Simulation summary

Q: What does N12 give for the (10-11) surface plane of SrAg2Te2 (#164) (14.2-Å-thick slab)?
A: The theoretical direct gap Eg,dir is 1.059 eV.

Task: estimate the AM05 result for the (100) surface of MgZn2O3 (Pmn21) (9.7 Å film).
Answer: theoretical direct gap Eg,dir 1.830 eV
Experiment gives MgZn2O3 (alloy, P63mc) a band gap of 3.99 eV (film, optical transmission).